Simulation summary

PBE predicts that a (11-20) slab of ordered Cd0.75Zn0.25Se0.5Te0.5 (space group P3m1, no. 156) (film 4.4 angstroms in thickness) has a valence band maximum below the vacuum level of 5.74 eV.
BLYP gives a (110) slab of ThSi2-type BaGe2 (film 6.7 angstroms in thickness) a density of electronic states g(E) within roughly 0.2 eV on either side of the Fermi level of 0.289 states/eV per atom.
PET-MAD-S 1.6 (machine-learned potential) gives ordered Hg0.75Mg0.25S0.75Se0.25 (space group Pm, no. 6) a V/N of 26.2 Å3/atom.
PBE+D3(BJ) predicts that Sn3S2Se4 (space group Cm, no. 8) has an E_f of -0.41 eV atom⁻¹.
LDA predicts that PdFe (space group R-3m, no. 166) has a magnetization M of 1.62 Bohr magnetons per atom. As measured, Fe0.5Pd0.5 (alloy, Fm-3m) has a saturation moment per atom of 1.604 μB.
PBEsol predicts that ordered LiTa0.5Nb0.5O3 (space group Amm2, no. 38) has a computed minimum direct energy gap of 3.457 eV.
PBE gives an isolated sheet of FeCl2 (space group R-3m, no. 166) (number of layers: 2) a density of electronic states g(E) within roughly 0.2 eV on either side of the Fermi level of 0.847 states/eV per atom, a spin polarization ratio near the Fermi energy of -100 % and a max. atomic spin moment m_s of 3.409 μB.
PBE+D3(BJ) gives an isolated sheet of romarchite (SnO) (number of layers: 2) a conduction band minimum below the vacuum level of 3.48 eV. As measured, SnO (P4/nmm) has an electron affinity of 3.8 eV (printed film about 4 nm thick, UPS).
PBEsol predicts that HfGeO4 (space group Cmmm) has a V/N of 10.9 Å3/atom. In the lab, HfGeO4 (I41/a) shows a volume of 10.34 Å³/atom (diffraction).
PBE+D3(BJ) predicts that an isolated sheet of Ga3Te2Se (space group C2/m, no. 12) (number of layers: 2) has a valence band maximum below the vacuum level of 5.06 eV.
PBE predicts that TiPN3 (space group Amm2, no. 38) has a computed largest E_g near the Fermi energy of 0.595 eV and a computed highest occupied to lowest unoccupied eigenvalue gap of 0.595 eV.
r²SCAN+D3(BJ) gives In7Sb7S7P2Te12 (space group P1, no. 1) (dopants on nearby sites) a minimum distance between the two phosphorus atoms of 4.380 angstrom.
PBE gives a (100) slab of SnGe4Si (space group Imm2, no. 44) (film thickness: 4.1 Å, termination: H) a computed band-gap energy of 1.49 eV.
PBE+D3 predicts that the point defect Ga_Si in La2Si3O9 (space group P63/m, no. 176) (1-in-6 replacement) (remark: doubtful: it includes the strain energy of another functional's geometry) has an energy of substitution of 5.06 eV.
r²SCAN+D3(BJ) predicts that an isolated sheet of HfS3 (space group P21/m, no. 11) (number of layers: 2) has a mean distance to the closest neighbouring atom of 2.322 angstrom, a thickness t measured between outermost atomic centres of 14.76 angstrom and a mean interlayer spacing ⟨d⟩ of 8.902 angstrom.
HSEsol gives PdCdO2 (space group Pmna, no. 53) a computed minimum direct energy gap of 2.232 eV.
PBE gives a (100) slab of NiPdGe2 (space group Pmn21, no. 31) (film 5.3 angstroms in thickness) an E_vac − E_F of 4.37 eV.
PBE predicts that NbZrBa2O6 (space group P4/mmm, no. 123) has a density of electronic states g(E) within roughly 0.4 eV on either side of the Fermi level of 0.203 states/eV per atom.
r²SCAN+D3(BJ)-ATM+SOC gives the neutral point defect Ta_i in MoTaS3Te (space group P3m1, no. 156) (supercell of 24 atoms) (remark: doubtful) a density of electronic states g(E) within roughly 0.4 eV on either side of the Fermi level of 0.262 states/eV per atom.
WC gives SnCdTe2 (space group R-3m) a density of electronic states g(E) within roughly 0.2 eV on either side of the Fermi level of 0.261 states/eV per atom and a ⟨v_F⟩ of 6.595 10⁵ m/s.
r2SCAN predicts that a thin (100)-oriented layer of OsSb2 (about 9 Å thick, with bismuth in place of the outermost antimony) has an E_vac − E_F of 4.39 eV.
PBEsol predicts that LuGaO3 (space group Cm, no. 8) has a lattice parameter along the a axis of 12.39 angstrom, a b-axis length of 3.165 angstrom and a cell length c of 6.595 angstrom.
PBEsol predicts that Pb5Se4Te (space group C2/m) has a computed minimum direct energy gap of 0.287 eV.
PBE predicts that a (11-20) slab of ordered CsBr0.5Cl0.5 (space group R-3m, no. 166) (film 7.5 angstroms in thickness) has a conduction band minimum below the vacuum level of 1.48 eV.